First-principles data

Formula	Symmetry	Case	Method	Remark	Result	experiment
Rb2ZrF6	P-3m1	-	DFT (LDA)	without LO-TO splitting	top zone-centre optical mode 589 cm-1	-
Ni<sub>2</sub>Mo<sub>3</sub>O<sub>8</sub>	P6<sub>3</sub>mc	-	LAK	-	a 5.790 Å; cell length c 10.008 Å	a = 5.757, c = 9.88 Å (300 K, powder diffraction)
Ni	Fm-3m	-	LAK	-	net spin moment 0.85 μB per atom	saturation moment per atom 0.6 μB (bulk value)
Be<sub>2</sub>SiO<sub>4</sub> (beryllium silicate)	R-3	-	optB88-vdW	-	a 12.539 Å; cell length c 8.299 Å	a = 12.472, c = 8.252 Å (phenacite, 298 K, X-ray diffraction)
manganese(II) tungstate (MnWO4)	P2/c, no. 13	-	HSE06, corrected for spin-orbit coupling	-	heat of formation -2.15 eV atom⁻¹	formation enthalpy -1305 kJ/mol (powder, 298.15 K)
RbSn<sub>2</sub>Br<sub>5</sub>	I4/mcm	on the r2SCAN+rVV10 structure	QSGW	-	computed direct band gap 4.88 eV	optical gap 3.2 eV (powder, optical spectroscopy)
Ba<sub>2</sub>HgS<sub>5</sub>	Pnma	-	optB86b-vdW	-	heat of formation -1.26 eV atom⁻¹	-
rock-salt CrN	Fm-3m	-	r2SCAN+D3	-	heat of formation -0.91 eV atom⁻¹	formation enthalpy -123 kJ/mol (298 K)